Relaxed structures from a DFT study of interstitial Cu in NbO2 (I41/a)

They can include metastable forms and reference structures, such as a clean host or a free molecule. Learned potentials proposed many of the starting structures, and made any amorphous part.

A periodic cell (CuNb64O128, charge +1), relaxed in r2SCAN with forces of up to 0.11 eV/Å left:
193
Lattice="6.8629 6.8629 8.9857 -6.8629 6.8629 8.9857 0 -13.7257 5.9905" pbc="T T T"
Nb 1.609 1.737 2.808
O -0.349 -5.158 3.02
O 0.375 -1.703 2.952
O -0.326 1.711 3.032
O 1.735 3.077 4.442
O -1.739 -3.264 4.482
O -1.714 -0.165 4.468
O 1.743 0.373 4.462
Nb 1.748 -1.554 4.585
Nb -1.693 1.872 4.653
Nb 1.885 -5.106 5.813
Nb -1.85 -1.693 5.856
O -3.252 1.746 5.926
O -0.114 -12.061 6.007
O 0.392 -8.573 6.008
O -0.129 -5.112 6.032
O 0.182 -1.714 5.972
O -0.148 1.733 5.957
O 3.812 1.751 5.979
Nb 1.885 1.74 6.128
Nb 1.757 -1.847 7.22
Nb -1.713 1.599 7.312
Nb 1.724 5.29 7.342
O 1.762 -6.514 7.427
Nb -1.59 -4.977 7.42
O -1.662 -7.05 7.511
O 1.768 -3.765 7.496
O -1.723 -3.059 7.513
O -1.755 -0.323 7.515
O 1.776 0.187 7.482
O 1.739 3.26 7.542
O -1.685 -10.119 7.584
Nb 1.741 -8.428 7.579
O -1.703 3.626 7.559
Nb -5.135 5.301 7.663
O 0.357 -1.661 8.747
Nb 1.602 1.698 8.811
Nb -4.996 1.774 8.81
Nb 5.032 5.164 8.84
Nb -1.713 -8.559 8.859
O 0.327 -8.609 8.943
Nb -1.535 5.177 8.851
O -3.061 -5.152 8.975
O -0.257 -5.178 9.002
O -3.706 -1.723 9.009
O 3.028 -1.663 9.007
O -0.335 1.727 8.968
O 3.631 1.729 9.021
O -3.074 1.786 8.98
O 0.402 5.147 8.997
O 3.106 5.135 8.971
O -3.583 5.17 8.999
Nb 1.771 -5.136 9.148
Nb -1.596 -1.689 9.182
Nb 5.171 1.871 10.323
Nb -5.116 5.012 10.31
O 1.725 -6.764 10.355
O -1.687 -3.298 10.414
O 5.01 -3.204 10.427
O -1.736 -0.099 10.423
O -5.132 0.38 10.414
O 1.77 3.064 10.448
O 1.746 7.025 10.358
O -1.724 -9.911 10.467
O -1.717 -7.231 10.474
O 1.619 -3.559 10.488
Nb 1.357 -1.593 10.458
O 1.687 0.342 10.493
O -5.139 3.078 10.518
O -1.692 3.838 10.461
O 5.157 3.81 10.511
O -1.68 6.523 10.487
O 5.148 6.505 10.515
Nb -5.173 -1.539 10.638
O 5.124 -0.152 10.561
Nb -1.697 1.885 10.596
Nb 1.752 4.989 10.644
O -5.108 7.031 10.558
Nb 1.731 -8.712 10.664
Nb -1.696 -5.26 10.653
Nb 1.854 -5.182 11.753
Nb -5.315 -5.084 11.805
Nb -1.579 -1.694 11.766
Nb 4.932 -1.693 11.83
Nb 1.875 8.491 11.778
O 0.184 -8.619 11.947
O -3.252 1.749 11.896
O -0.144 1.767 11.91
O -3.738 5.132 11.948
O 0.217 5.128 11.936
O 3.285 5.153 11.928
O -3.748 -8.609 11.967
O 3.267 -8.602 11.969
O -0.151 -5.213 11.984
O -3.275 -5.102 12.001
O -3.622 -1.732 11.966
O 3.013 -1.714 11.953
O 3.821 1.736 11.976
O -3.229 8.593 12.017
O -0.13 8.576 12.045
O 3.796 8.552 12.018
Nb -5.272 1.69 12.12
Nb 1.892 1.701 12.121
Nb -1.807 5.153 12.15
Nb -1.777 -8.56 12.171
O 3.797 -5.149 12.192
O 0.358 -1.673 12.183
Nb 5.311 5.148 12.172
Nb -1.699 1.601 13.236
Nb -1.706 -4.971 13.292
Nb -5.15 -1.846 13.283
Nb 1.759 5.252 13.333
Nb -1.691 8.734 13.316
O 5.207 -7.013 13.445
O -5.172 -6.504 13.381
O 1.737 -3.8 13.399
O 1.771 0.149 13.413
O -5.147 3.258 13.39
O 1.774 9.883 13.431
O -1.696 -7.019 13.521
O 1.756 -6.512 13.5
O -5.161 -3.786 13.499
O -1.702 -3.043 13.485
O 5.177 -3.05 13.453
O -1.727 -0.322 13.491
O 5.144 -0.342 13.48
O 1.748 3.229 13.538
O -1.65 3.6 13.543
O -1.665 6.696 13.517
O 1.743 7.175 13.492
O -5.121 0.176 13.555
Nb 5.203 -4.985 13.727
Nb 1.747 -1.889 13.694
Nb 5.155 1.588 13.668
Nb 1.751 1.663 14.797
Nb -1.525 5.16 14.817
O -3.038 -5.19 14.933
O -0.324 -5.123 14.939
O -0.269 1.677 14.907
O -3.548 5.153 14.927
O -0.333 8.58 14.937
O 3.64 -5.078 14.984
O -3.816 -1.718 14.99
O 0.213 -1.735 15.012
O 3.314 -1.701 14.969
O -3.026 1.752 14.968
O 0.436 5.155 15.039
Nb -4.952 -5.193 15.111
Nb 1.594 -5.116 15.083
Nb -1.826 -1.68 15.097
Nb 5.302 -1.737 15.146
O 3.067 5.133 15.055
Nb 1.59 8.55 15.139
O 3.674 1.677 15.171
O -1.735 -3.278 16.34
Nb 1.763 -1.615 16.328
Nb 5.183 -5.29 16.354
O -5.122 -3.625 16.385
Nb -1.547 1.873 16.388
O 1.675 3.077 16.432
O -1.683 6.538 16.426
O 1.69 10.155 16.363
O -1.635 10.487 16.418
O -1.668 -0.183 16.509
O 1.633 0.337 16.538
O -1.672 3.827 16.513
O 1.738 7.047 16.472
Nb -1.675 -5.261 16.633
O 1.744 -3.622 16.576
Nb -1.678 8.477 16.64
Nb 1.705 5.019 16.695
O -3.096 1.725 17.712
Nb -1.723 -1.785 17.772
O -3.743 -1.797 17.947
O 0.324 -1.791 18.012
O 3.148 -1.713 17.986
O -0.37 1.805 17.982
O 0.244 5.177 17.98
O -0.141 8.616 18.039
O 0.192 12.011 18.014
Nb 1.901 1.768 18.086
Nb -1.91 5.228 18.089
Cu 0.013 0.054 18.847
O -1.857 -0.32 19.427
O 1.71 3.306 19.366
O -1.672 -3.054 19.498
Nb 1.8 -1.964 19.472
O 1.86 0.193 19.463
Nb -2.101 1.691 19.465
O 0.382 -1.664 20.866
O -0.41 1.771 20.902
O 0.157 5.141 20.985
Nb -1.608 -1.688 21.136

A periodic cell (CuNb64O128, charge +3), relaxed in r2SCAN:
193
Lattice="6.8629 6.8629 8.9857 -6.8629 6.8629 8.9857 0 -13.7257 5.9905" pbc="T T T"
Nb 1.561 1.681 2.82
O -0.316 -5.13 3.009
O 0.384 -1.725 2.969
O -0.438 1.638 3.037
O -1.679 -0.425 4.461
O 1.693 0.341 4.467
O 1.66 3.036 4.455
Nb -1.649 1.94 4.593
Nb 1.737 -1.593 4.711
Nb 1.762 -5.145 5.831
O -0.225 -11.985 5.969
Nb -1.835 -2.111 6.014
O 0.151 -1.835 5.962
O -3.12 1.705 5.978
O -0.297 1.678 5.956
O 0.176 -8.634 6.051
O -0.169 -5.111 6.054
Nb 1.911 1.712 6.101
O 3.804 1.733 6.057
Nb 1.762 -8.452 7.34
Nb -1.771 -4.984 7.299
Nb 1.68 5.277 7.266
O -1.715 -7.021 7.409
Nb 1.709 -1.873 7.357
O -1.728 -0.444 7.429
O -1.749 3.564 7.422
O 1.723 -6.516 7.492
O 1.716 -3.803 7.515
O 1.701 0.189 7.491
O 1.683 3.235 7.501
Nb -5.438 5.272 7.474
O 1.637 -10.476 7.567
O -1.735 -10.078 7.605
Nb -1.689 1.495 7.635
O -1.719 -3.047 7.744
Nb -1.56 -8.478 8.785
Nb -5.308 1.657 8.788
Nb 1.88 1.707 8.8
Nb 5.313 5.171 8.784
O -0.402 -5.166 8.93
O -3.262 1.684 8.924
O -3.742 5.115 8.912
Nb -1.562 5.073 8.853
O 3.178 5.126 8.871
O 0.353 -8.543 9.007
O -3.105 -5.134 8.95
O 3.571 -5.125 8.967
O 0.355 -1.657 8.965
O 3.076 -1.719 8.965
O -0.165 1.723 9.005
O 3.839 1.738 9.008
O 0.359 5.09 8.979
Nb 1.532 -5.168 9.145
O -3.559 -1.685 9.052
O -6.477 5.135 9.24
Nb -1.553 -1.625 9.272
Nb -1.75 1.829 10.27
O 1.718 -6.702 10.441
O 1.666 -3.604 10.414
Nb -5.134 -1.601 10.398
O 5.08 -0.151 10.389
O 1.715 0.339 10.427
Nb 1.996 4.977 10.398
O -1.763 6.473 10.43
O -1.733 -9.918 10.456
O -1.758 -7.199 10.482
O -1.694 -3.222 10.507
O -5.165 0.341 10.513
O 1.755 3.032 10.499
O -5.129 3.07 10.47
O -1.809 3.769 10.527
O 5.055 3.788 10.457
Nb -4.837 4.982 10.479
O 5.053 6.563 10.463
O -5.181 7.026 10.464
O 1.703 7.014 10.486
Nb 1.71 -8.734 10.626
Nb -1.737 -5.262 10.616
O 5.145 -3.218 10.565
Nb 1.719 -1.611 10.663
O -1.755 -0.13 10.701
Nb 5.02 1.833 10.72
O 0.348 5.08 11.689
Nb -5.322 -5.191 11.825
Nb 1.817 -5.153 11.818
Nb 5.286 -1.639 11.815
Nb 1.801 8.572 11.807
O 0.131 -8.591 11.895
Nb -1.863 -1.727 11.935
Nb 5.362 5.257 11.915
O -3.319 8.569 11.939
O -3.836 -8.573 12.008
O 3.246 -8.623 11.97
O -3.279 -5.186 12.014
O -0.197 -5.189 12.041
O 3.742 -5.105 11.996
O -3.793 -1.739 12.049
O 0.17 -1.72 12.037
O 3.266 -1.655 12.037
O -3.155 1.717 11.993
O -0.386 1.723 11.994
O 3.053 5.146 11.966
O -3.699 5.176 12.046
O -0.195 8.578 11.993
Nb 1.579 1.626 12.1
O 3.605 1.649 12.077
Nb -5.186 1.706 12.108
O 3.773 8.511 12.077
Nb -1.902 -8.56 12.176
Nb -1.585 5.179 12.166
O 5.081 3.736 13.22
Nb -1.772 8.735 13.228
Nb -1.749 -5.031 13.305
Nb 1.719 -1.882 13.313
O 5.114 -6.979 13.426
O -5.16 -3.808 13.45
O 5.145 -3.021 13.392
O -5.124 0.18 13.437
Nb -1.82 1.592 13.438
O 1.634 3.197 13.404
O -5.111 3.257 13.395
Nb 1.308 5.158 13.44
O 1.582 7.134 13.447
O -5.22 -6.532 13.536
O 1.696 -6.532 13.496
O 1.687 -3.809 13.502
O -1.716 -3.104 13.541
O -1.703 -0.345 13.537
O 5.171 -0.269 13.513
O -1.72 3.592 13.475
O -1.792 6.759 13.529
O 1.771 9.909 13.523
O -1.759 -7.079 13.578
Nb 5.108 -4.986 13.631
O 1.653 0.158 13.56
Nb -5.165 -1.881 13.673
Nb 5.105 1.745 13.661
Cu 3.37 6.769 14.184
Nb 1.542 1.701 14.845
Nb -1.574 5.176 14.773
O -0.384 8.593 14.785
O -0.395 -5.18 14.943
O 3.553 -5.126 14.901
O -3.591 -1.73 14.919
O 0.349 -1.73 14.936
O 3.06 4.948 14.937
O -3.121 -5.139 14.952
O 3.074 -1.754 14.999
Nb 5.009 -1.705 15.026
O -3.106 1.722 14.963
O -0.427 1.731 14.95
O 3.522 1.685 14.995
O -3.602 5.141 15.019
Nb 1.537 -5.175 15.136
Nb -5.05 -5.132 15.129
Nb -1.574 -1.722 15.195
O 0.37 5.094 15.172
Nb 1.542 8.577 15.188
Nb 5.065 -5.141 16.294
O 1.671 -3.618 16.424
O -1.737 3.796 16.424
O 1.784 6.946 16.394
O -1.728 -3.275 16.466
O -1.728 -0.154 16.455
O 1.621 0.358 16.474
O 1.703 3.049 16.461
O -1.654 6.536 16.478
Nb -1.375 8.449 16.504
O 1.592 10.15 16.519
O -1.617 10.436 16.486
Nb -1.748 -5.308 16.575
Nb 1.693 -1.582 16.589
Nb -1.747 1.875 16.676
Nb 1.757 4.983 16.754
Nb -1.837 -1.705 17.85
O 3.282 -1.668 17.928
O -3.776 -1.74 18.005
O 0.175 -1.746 18.017
O -0.195 1.761 17.95
O 0.184 5.126 17.991
Nb 1.821 1.711 18.145
Nb -1.853 5.132 18.099
O -0.389 8.594 18.241
Nb 1.758 -1.903 19.228
Nb -1.748 1.61 19.328
O -1.743 -3.069 19.514
O -1.726 -0.32 19.511
O 1.729 0.154 19.485
O 1.7 3.24 19.566
O 0.371 -1.699 20.763
O -0.383 1.717 20.994
O 0.346 5.203 21.029
Nb -1.583 -1.701 21.154

A periodic cell (CuNb64O128, charge -1), relaxed in r2SCAN with forces of up to 0.11 eV/Å left:
193
Lattice="6.8629 6.8629 8.9857 -6.8629 6.8629 8.9857 0 -13.7257 5.9905" pbc="T T T"
Nb 1.556 1.716 2.844
O -0.372 -5.2 2.947
O 0.38 -1.698 2.979
O -0.376 1.702 3.013
O -1.686 -3.262 4.397
O -1.725 -0.167 4.471
O 1.733 0.342 4.477
O 1.744 3.062 4.473
Nb 1.751 -1.581 4.641
Nb -1.738 1.89 4.633
Nb 1.845 -5.15 5.817
Nb -1.831 -1.726 5.812
O -0.17 -11.975 5.932
O 0.18 -8.601 5.916
O -0.157 1.738 5.851
O 0.188 -1.728 6.01
O -3.218 1.706 6.018
O 3.749 1.748 5.961
O -0.17 -5.127 6.061
Nb 1.809 1.701 6.178
Nb 1.727 -8.442 7.312
Nb -1.727 -4.978 7.341
Nb 1.72 -1.878 7.306
Nb -1.643 1.582 7.327
Nb 1.719 5.289 7.317
O 5.099 3.666 7.441
O 1.698 -10.464 7.541
O -1.707 -7.02 7.529
O 1.707 -6.517 7.49
O 1.725 -3.802 7.509
O -1.697 -3.05 7.505
O -1.673 -0.345 7.473
O 1.755 0.146 7.549
O 1.694 3.269 7.54
O -1.618 3.617 7.523
O -1.685 -10.109 7.562
Nb -5.12 5.277 7.661
Nb -1.542 -8.552 8.837
Nb 1.564 1.706 8.822
Nb -4.941 1.821 8.847
Nb -1.543 5.166 8.828
Nb 5.022 5.224 8.816
O 3.584 -5.138 8.944
O -3.562 -1.74 8.911
O 0.378 -1.693 8.933
O -3.021 1.811 8.932
O 0.39 -8.564 9.005
O -0.375 -5.155 8.96
O -3.072 -5.146 8.989
O 3.032 -1.789 9.031
O -0.365 1.691 9.045
O -3.571 5.155 9.033
O 0.392 5.18 9.019
O 3.087 5.16 8.991
Nb 1.558 -5.155 9.148
O 3.563 1.718 9.114
Nb -1.546 -1.695 9.152
Nb -5.066 -1.599 10.335
Nb -5.13 5.014 10.313
O 1.718 -6.697 10.44
O 1.637 -3.603 10.446
O -1.682 -3.25 10.438
O 5.185 -0.208 10.417
O -1.751 -0.143 10.431
O -5.119 0.369 10.429
Nb 5.122 1.906 10.362
O -1.722 -9.911 10.468
O -1.693 -7.197 10.474
O 1.667 0.344 10.497
O -5.128 3.078 10.54
O 1.708 3.067 10.47
O -1.708 3.811 10.464
O 5.132 3.833 10.471
O -1.694 6.536 10.482
O 5.15 6.544 10.505
O -5.136 7.036 10.546
O 1.735 7.038 10.457
Nb 1.743 -8.738 10.639
O 5.151 -3.267 10.634
Nb 1.739 4.993 10.641
Nb -1.702 -5.272 10.658
Nb 1.659 -1.574 10.66
Nb -1.715 1.886 10.661
Nb -5.301 -5.158 11.834
Nb 1.84 -5.157 11.806
Nb -1.807 -1.693 11.804
Nb 5.308 -1.675 11.839
Nb 1.838 8.584 11.811
O 0.186 -8.58 11.901
O -3.266 1.72 11.941
O -0.173 1.731 11.944
O 0.179 5.153 11.9
O -3.745 -8.568 11.966
O 3.264 -8.559 11.952
O -3.249 -5.134 12.008
O 3.76 -5.128 11.999
O -3.755 -1.727 11.992
O 3.239 -1.685 11.969
O 3.78 1.706 11.968
O -3.757 5.141 11.958
O 3.263 5.14 11.964
O -3.252 8.595 12.02
O 3.772 8.593 11.993
O -0.17 -5.12 12.068
O 0.167 -1.726 12.121
Nb -5.296 1.698 12.145
Nb -1.829 5.166 12.15
Nb 5.313 5.179 12.13
O -0.161 8.606 12.077
Nb -1.826 -8.551 12.163
Nb 1.841 1.731 12.16
Nb -1.73 -4.975 13.328
Nb 1.75 -1.882 13.344
Nb -1.729 1.59 13.325
Nb 1.713 5.288 13.312
Nb -1.726 8.76 13.338
O 5.127 -6.98 13.415
O 5.122 -3.018 13.445
O -5.136 0.161 13.443
O -5.168 3.258 13.412
O -1.706 -7.011 13.534
O -5.134 -6.503 13.47
O 1.706 -6.512 13.493
O -5.122 -3.805 13.462
O 1.736 -3.8 13.504
O -1.734 -3.048 13.507
O -1.719 -0.331 13.497
O 5.144 -0.333 13.466
O 1.735 0.175 13.502
O -1.667 3.612 13.528
O -1.715 6.717 13.509
O 1.731 7.216 13.502
O 1.746 9.922 13.523
Nb 5.135 -4.956 13.635
Nb -5.122 -1.876 13.63
O 1.68 3.273 13.557
Nb 5.149 1.606 13.658
Nb 1.561 1.694 14.817
Nb -1.565 5.17 14.795
O 3.592 -5.123 14.929
O -3.592 -1.713 14.938
O -3.079 -5.123 14.997
O -0.371 -5.141 14.96
O 0.388 -1.684 14.957
O 3.103 -1.715 14.975
O -3.09 1.745 14.995
O -0.369 1.71 15.004
O 3.603 1.739 15.014
O -3.582 5.147 15.022
O 3.093 5.13 14.982
O 0.383 5.22 15.045
O -0.387 8.541 15.03
Nb -5.012 -5.158 15.147
Nb 1.557 -5.157 15.14
Nb -1.544 -1.7 15.135
Nb 1.578 8.592 15.122
Nb 5.035 -1.697 15.155
Nb 5.135 -5.246 16.291
O 1.702 -3.596 16.412
O -1.679 -3.247 16.427
O -1.721 -0.155 16.424
O -1.715 3.809 16.426
O 1.732 10.163 16.352
O 1.729 0.338 16.453
O 1.747 3.02 16.483
O -1.789 6.524 16.506
O 1.781 7.063 16.509
Nb -1.721 1.872 16.648
Nb 1.768 4.925 16.609
Nb -1.83 8.555 16.63
Nb -1.703 -5.267 16.66
Nb 1.729 -1.587 16.659
Cu -0.024 6.823 17.417
Nb -1.833 -1.69 17.802
O -0.163 1.707 17.931
O -3.766 -1.722 17.968
O 0.18 -1.726 18.046
O 3.28 -1.721 18.009
O 0.19 4.964 18.003
O -0.187 8.744 17.961
O 0.172 12.026 18.017
Nb -1.932 5.043 18.139
Nb 1.855 1.668 18.156
Nb 1.746 -1.861 19.316
Nb -1.729 1.614 19.301
O -1.717 -3.037 19.502
O -1.722 -0.326 19.476
O 1.744 3.241 19.497
O 1.73 0.152 19.554
O 0.396 5.177 20.939
O 0.376 -1.69 20.951
O -0.369 1.72 20.987
Nb -1.545 -1.656 21.115

A periodic cell (CuNb64O128, charge +2, atomic moments summing to 0.9 μB), relaxed in r2SCAN:
193
Lattice="6.8629 6.8629 8.9857 -6.8629 6.8629 8.9857 0 -13.7257 5.9905" pbc="T T T"
Nb 1.547 1.722 2.853
O -0.374 -5.256 2.955
O 0.365 -1.714 2.955
O -0.383 1.699 3.024
O -1.732 -0.179 4.453
O 1.724 0.332 4.464
O 1.739 3.057 4.477
Nb 1.732 -1.584 4.634
Nb -1.754 1.874 4.634
Nb 1.848 -5.154 5.835
Nb -1.832 -1.723 5.814
O -0.16 1.708 5.844
O -0.169 -11.988 5.915
O 0.166 -8.582 5.922
O 3.754 1.709 5.942
O 0.176 -1.735 6.019
O -0.178 -5.136 6.063
O -3.231 1.687 6.074
Nb 1.817 1.691 6.169
Nb 1.711 -8.444 7.317
Nb 1.721 -1.878 7.299
Nb -1.622 1.576 7.317
Nb 1.717 5.269 7.31
Nb -1.726 -4.985 7.356
O 5.095 3.635 7.397
O 1.693 -10.463 7.542
O -1.713 -7.039 7.535
O 1.696 -6.52 7.484
O 1.721 -3.802 7.511
O -1.724 -3.054 7.5
O -1.668 -0.348 7.479
O 1.761 0.133 7.55
O 1.718 3.255 7.538
O -1.643 3.6 7.548
O -1.698 -10.126 7.589
Nb -5.151 5.266 7.62
Nb 1.571 1.692 8.82
Nb -1.548 5.164 8.826
Nb 5.008 5.181 8.79
Nb -1.55 -8.559 8.859
O -3.58 -1.694 8.89
O 0.367 -1.705 8.926
Nb -4.908 1.824 8.94
O -3.031 1.757 8.941
O 0.377 -8.579 9.005
O -3.08 -5.173 8.974
O -0.391 -5.166 8.978
O 3.563 -5.166 8.955
O 3.048 -1.8 9.043
O -0.355 1.694 9.049
O -3.607 5.097 8.993
O 3.087 5.144 8.996
O 0.38 5.159 9.004
Nb 1.559 -5.165 9.142
O 3.578 1.699 9.122
Nb -1.553 -1.703 9.151
Nb -5.068 -1.617 10.33
Nb -5.142 5.055 10.297
O 1.688 -6.703 10.444
O 1.63 -3.61 10.433
O -1.73 -3.26 10.437
O 5.176 -0.331 10.383
O -1.752 -0.145 10.427
O -5.128 0.37 10.432
Nb 5.136 1.873 10.37
O -1.735 6.538 10.448
O 1.72 7.032 10.421
O -1.735 -9.932 10.471
O -1.732 -7.213 10.495
O -5.076 -3.629 10.509
O 1.669 0.335 10.494
O -5.152 3.071 10.525
O 1.708 3.053 10.473
O -1.724 3.798 10.452
O 5.127 3.776 10.465
O 5.158 6.527 10.479
O -5.146 7.034 10.55
Nb 1.726 -8.739 10.637
Nb 1.729 4.98 10.627
Nb -1.727 -5.279 10.659
O 5.137 -3.208 10.73
Nb 1.64 -1.59 10.66
Nb -1.699 1.871 10.681
Nb -5.297 -5.161 11.837
Nb 1.842 -5.162 11.801
Nb -1.821 -1.7 11.802
Nb 1.843 8.574 11.766
O 0.169 -8.603 11.912
O 3.261 -8.556 11.927
O 3.233 -1.696 11.943
Nb 5.307 -1.614 11.907
O -3.271 1.716 11.94
O 0.179 5.166 11.908
O 3.266 5.153 11.924
O -3.776 -8.632 11.97
O 3.76 -5.148 12.006
O -3.77 -1.7 11.999
O 3.791 1.642 11.959
O -0.17 1.722 11.971
O -3.78 5.125 11.95
O -3.261 8.594 12.017
O -0.158 8.598 12.048
O 3.764 8.564 11.991
O -3.265 -5.167 12.051
O -0.182 -5.141 12.053
O 0.155 -1.716 12.121
Nb 1.849 1.717 12.148
Nb -1.852 5.179 12.103
Nb 5.304 5.171 12.118
Nb -1.844 -8.579 12.165
Nb -5.291 1.692 12.173
Nb -1.731 -4.975 13.332
Nb 1.744 -1.887 13.337
Nb 1.722 5.241 13.292
Nb -1.73 8.769 13.316
O 5.153 -6.993 13.44
Nb -1.738 1.589 13.353
O -5.201 3.252 13.424
O 5.146 3.595 13.376
O -1.729 -7.03 13.515
O -5.153 -6.545 13.484
O 1.714 -6.527 13.48
O -5.134 -3.803 13.462
O 1.728 -3.808 13.49
O -1.751 -3.049 13.503
O 5.137 -3.011 13.46
O -1.732 -0.327 13.493
O 5.128 -0.347 13.49
O -5.156 0.159 13.461
O 1.731 0.17 13.502
O -1.66 3.627 13.483
O -1.699 6.732 13.471
O 1.739 7.212 13.483
O 1.743 9.907 13.496
Nb 5.134 -4.956 13.627
Nb -5.133 -1.881 13.639
O 1.728 3.266 13.566
Nb 5.147 1.624 13.673
Nb -1.566 5.187 14.741
Nb 1.559 1.68 14.818
O 3.601 -5.137 14.93
O -3.606 -1.699 14.94
O 0.374 -1.695 14.947
O -0.377 -5.152 14.958
O -3.098 -5.145 14.977
O 3.101 -1.711 14.956
O -0.36 1.722 15.013
O 3.605 1.715 15.029
O -3.091 1.757 15.006
O -3.585 5.146 14.995
O 0.386 5.235 15.018
O 3.09 5.184 14.996
Nb 1.562 8.565 14.992
Nb 1.553 -5.171 15.098
Nb -1.556 -1.693 15.132
O -0.368 8.548 15.05
Nb -5.019 -5.15 15.153
Nb 5.022 -1.726 15.189
Nb 5.147 -5.264 16.289
O -1.706 3.821 16.334
O 1.709 -3.614 16.377
O -1.711 -3.247 16.4
O -1.718 -0.157 16.448
O 1.73 0.325 16.444
O 1.709 10.043 16.411
O 1.764 3.043 16.49
O -1.787 6.498 16.49
O 1.716 7.161 16.51
Nb 1.724 -1.601 16.64
Nb 1.759 4.933 16.588
Nb -1.84 8.518 16.623
Nb -1.713 -5.251 16.65
Nb -1.724 1.865 16.677
Cu -0.052 6.763 17.478
Nb -1.856 -1.693 17.811
O -0.134 1.725 17.917
O -0.203 8.694 17.948
O 0.171 -1.761 18.014
O -3.781 -1.72 17.971
O 3.269 -1.742 18.005
Nb -1.941 4.873 18.047
O 0.19 4.921 18.028
O 0.164 11.951 18.007
Nb 1.849 1.651 18.155
Nb 1.727 -1.845 19.293
Nb -1.717 1.679 19.3
O -1.702 -0.294 19.45
O -1.717 -3.036 19.501
O 1.731 0.137 19.566
O 0.369 -1.746 20.938
O 0.384 5.164 20.919
O -0.354 1.719 21.004
Nb -1.568 -1.647 21.098

A periodic cell (CuNb32O64, charge +3), relaxed in HSE06 with forces of up to 0.14 eV/Å left:
97
Lattice="-6.8629 -6.8629 -2.9952 -6.8629 6.8629 -2.9952 0 0 -11.981" pbc="T T T"
O -12.104 0.135 -16.547
O -7.251 -5.195 -15.039
O -10.606 -1.696 -14.952
O -10.228 1.714 -15.031
O -7.036 1.915 -15.004
Nb -8.688 4.832 -14.921
Nb -8.59 -1.679 -14.777
Nb -8.654 1.884 -13.76
Nb -5.111 4.94 -13.673
O -5.332 -3.668 -13.546
O -8.592 -3.293 -13.517
Nb -5.569 -1.635 -13.507
O -8.609 -0.07 -13.538
O -5.333 0.333 -13.508
Nb -11.997 -1.558 -13.414
O -12.059 0.4 -13.401
O -5.093 3.007 -13.253
O -8.583 3.814 -13.273
Cu -3.555 -0.064 -12.78
Nb -8.424 -1.67 -12.267
Nb -5.305 -5.214 -12.203
O -7.285 1.735 -12.16
O -7.283 -5.179 -12.013
O -3.79 -1.889 -11.999
O -10.484 -1.643 -12.042
O -3.015 1.691 -11.974
O -6.483 5.167 -12.048
O -9.921 1.811 -11.911
O -6.489 -1.729 -11.803
Nb -5.397 1.691 -11.68
Nb -8.405 5.197 -11.726
O -8.607 -3.043 -10.689
O -5.161 -3.843 -10.65
O -1.743 -0.38 -10.517
O -8.497 -0.321 -10.454
O -11.926 0.319 -10.474
Nb -8.291 1.55 -10.498
O -5.118 0.081 -10.423
O -5.24 3.286 -10.419
O -8.475 3.639 -10.398
Nb -1.906 1.566 -10.331
Nb -8.566 -4.957 -10.208
Nb -5.099 -1.905 -10.19
Nb -5.345 1.68 -9.184
Nb -4.963 -4.899 -8.995
Nb -8.674 -2.022 -9.015
O -10.575 -1.768 -8.982
Nb -11.864 1.449 -8.998
O -3.161 1.682 -8.962
O -6.983 -4.997 -8.906
O -6.7 -1.852 -8.922
O -3.519 -1.723 -8.922
O -9.906 1.64 -8.905
O -6.637 5.206 -8.818
O -7.295 1.693 -8.749
Nb -8.567 -4.929 -7.667
Nb -5.055 4.963 -7.679
Nb -5.11 -1.908 -7.65
O -12.02 0.254 -7.485
O -5.198 0.254 -7.516
O -5.146 3.087 -7.528
O -8.569 -0.311 -7.445
O -1.667 -0.114 -7.413
O -8.655 3.812 -7.423
O -8.54 -2.995 -7.261
Nb -8.689 1.918 -7.317
O -5.074 -3.844 -7.205
Nb -1.696 -1.662 -6.142
O -10.402 -1.684 -5.96
O -6.486 -1.669 -5.961
Nb -5.196 1.45 -6.036
O -10.082 1.68 -5.996
O -7.247 1.728 -6.027
O -3.278 1.69 -5.974
O -6.491 5.195 -6.032
Nb -8.328 5.386 -6.047
O -7.145 -5.168 -5.923
O -3.731 -1.679 -5.943
Nb -8.451 -1.38 -5.948
O -5.163 3.05 -4.728
O -8.686 3.881 -4.739
Nb -8.476 -4.894 -4.585
O -5.111 -3.837 -4.503
O -8.533 -3.068 -4.497
Nb -5.038 -1.941 -4.514
O -8.54 -0.199 -4.457
O -1.744 -0.223 -4.462
O -5.179 0.42 -4.504
Nb -8.649 1.929 -4.327
Nb -5.106 4.97 -4.26
O -6.573 -1.71 -3.246
O -6.729 4.978 -3.053
O -3.953 -1.65 -3.034
Nb -5.111 2.04 -2.999
O -3.097 1.797 -2.921
Nb -5.279 -5.214 -2.847
O -1.699 -0.355 -1.561
